DFT results

Within DFT (r2SCAN), Zn2GeSiAs4 in #1 is found to have a calculated band gap E_g of 0.00 eV.
Within M05-2X, CaZrO3 in #38 is found to have a calculated band gap E_g of 8.20 eV.
As measured, unstrained SiC (hexagonal, P63mc) has a band gap of 3.0 eV (300 K). 21H-SiC in #156 (+1.5% biaxial strain in the (0001) plane) was studied in AM05, where its calculated band gap E_g equals 1.44 eV.
Within DD-r2SCANH, CsBiSSe in #160 (+1.6% biaxial strain in the (0001) plane, other dimensions held) is found to have a calculated band gap E_g of 1.89 eV.
Sn2PtS3Se3 in #156 (at 1.5 GPa) was studied in HSE06+D3, where its calculated band gap E_g equals 0.83 eV.
C6H28N6S6Ge2 in #2 (on the lattice of C6H28N6S6Sn2) was studied in hybrid DFT (HSE06), where its calculated band gap E_g equals 3.78 eV.
KAl6 in #221 was studied in DFT (r2SCAN), where its calculated band gap E_g equals 0.00 eV.
Within LAK, SrCu2O4 in I41/a is found to have a calculated band gap E_g of 1.08 eV.
Ba5Al6 in P-6m2 was studied in hybrid DFT (HSE06), where its calculated band gap E_g equals 0.00 eV.
Within DFT (PBEsol), Sn3Zn2Te5 in R-3m is found to have a calculated band gap E_g of 0.00 eV.
Within hybrid DFT (HSE06), ScHfAu4Si2 in #38 (on the lattice of ScHfPt4Si2) is found to have a calculated band gap E_g of 0.00 eV.
In2F3 in #12 was studied in DFT (r2SCAN), where its calculated band gap E_g equals 1.23 eV.
NaLiV2Se3S in #12 (+1.5% biaxial strain in the (001) plane) was studied in evGW0@r2SCAN, where its calculated band gap E_g equals 0.81 eV.
Within r2SCAN+D3(BJ), Sr2HfIrO6 in #12 is found to have a calculated band gap E_g of 0.00 eV.
When AgGaSe2 (I-42d) is measured, the band gap is 1.8 eV (powder, optical band gap). Within r2SCAN50, chalcopyrite AgGaSe2 in #122 is found to have a calculated band gap E_g of 3.88 eV.
ordered Cd0.125Zn0.875O in #156 (+2% biaxial strain in the (11-20) plane) was studied in r2SCAN50, where its calculated band gap E_g equals 4.81 eV.